Computed values

At the PET-MAD-S 1.6 (machine-learned potential) level, ordered Ga0.5Al0.5Sb (P3m1, No. 156) shows a volume of 29 Å³/atom.
According to GGA-PBEsol, BaSnO3 (R-3, No. 148) has a volume of 16 Å³/atom. Measurements on BaSnO3 (Pm-3m) find a volume of 13.87 Å³/atom (diffraction).